Task: estimate the DFT (PBE) result for orthorhombic barium magnesium fluoride (Cmc2₁).
Answer: elastic constant C33 92.2 GPa, elastic constant C44 18.8 GPa and elastic constant C66 28.2 GPa

Task: estimate the HSEsol result for BaTiSi3O9 (P-6c2).
Answer: elastic constant C33 235 GPa, elastic constant C44 61.8 GPa and elastic constant C66 65.2 GPa

Task: estimate the OFR2 result for RhAs3 (Im-3).
Answer: elastic constant C33 255 GPa, elastic constant C44 77.0 GPa and elastic constant C66 77.0 GPa

Q: What does r2SCAN+rVV10 give for cubic BaZrO3 (Pm-3m)?
A: The elastic constant C33 is 330 GPa, the elastic constant C44 is 91.9 GPa and the elastic constant C66 is 91.9 GPa.

Task: estimate the BEEF-vdW result for zinc-blende HgSe (F-43m).
Answer: elastic constant C33 44.5 GPa, elastic constant C44 17.9 GPa and elastic constant C66 17.9 GPa
In the lab, it shows a C44 of 22 GPa (at 300 K, by pulse-echo sound-velocity measurements).

Q: What does HSE06+D3 give for rutile zinc difluoride (P4₂/mnm)?
A: The elastic constant C33 is 204 GPa, the elastic constant C44 is 38.5 GPa and the elastic constant C66 is 87.3 GPa.
When it is measured, the C33 is 192.2 GPa, the C44 is 39.5 GPa and the C66 is 80.7 GPa.

Task: estimate the BEEF-vdW result for PbCrO4 (P21/c).
Answer: elastic constant C33 44.8 GPa, elastic constant C44 21.2 GPa and elastic constant C66 15.6 GPa

Q: What does RPBE give for zinc-blende boron nitride?
A: The elastic constant C33 is 758 GPa, the elastic constant C44 is 428 GPa and the elastic constant C66 is 428 GPa.
When it is measured, the C44 is 480 GPa (cubic).

Q: What does vdW-DF3-opt2 give for orthorhombic Re₂P (Pnma)?
A: The elastic constant C33 is 513 GPa, the elastic constant C44 is 213 GPa and the elastic constant C66 is 179 GPa.

Q: What does HSE06+D3 give for PbBi2S4 (Pnma)?
A: The elastic constant C33 is 98.5 GPa, the elastic constant C44 is 45.6 GPa and the elastic constant C66 is 31.9 GPa.

Q: What does optB88-vdW give for hcp thallium metal?
A: The elastic constant C33 is 50.4 GPa, the elastic constant C44 is 7.5 GPa and the elastic constant C66 is 3.7 GPa.
As measured, it has a C33 of 52.8 GPa (single crystal, 300 K, ultrasonic pulse-echo), a C44 of 7.2 GPa (hexagonal, single crystal, 298 K) and a C66 of 2.7 GPa (hcp, 300 K).

Q: What does DFT (PBEsol) give for hcp Tb (P63/mmc)?
A: The elastic constant C33 is 85.5 GPa, the elastic constant C44 is 21.9 GPa and the elastic constant C66 is 26.0 GPa.
As measured, it has a C33 of 74.4 GPa (single crystal) and a C44 of 21.4 GPa (single crystal, 295 K, ultrasonic pulse superposition).